First-principles data

khatyrkite (Al₂Cu), -2.4% biaxial strain parallel to (100) by PBEsol -> V/N 14.0 Å³/atom [expt.: unstrained Al2Cu (I4/mcm): volume 14.96 Å³/atom (diffraction)]
RuPtP (F-43m) by r2SCAN -> V/N 14.4 Å³/atom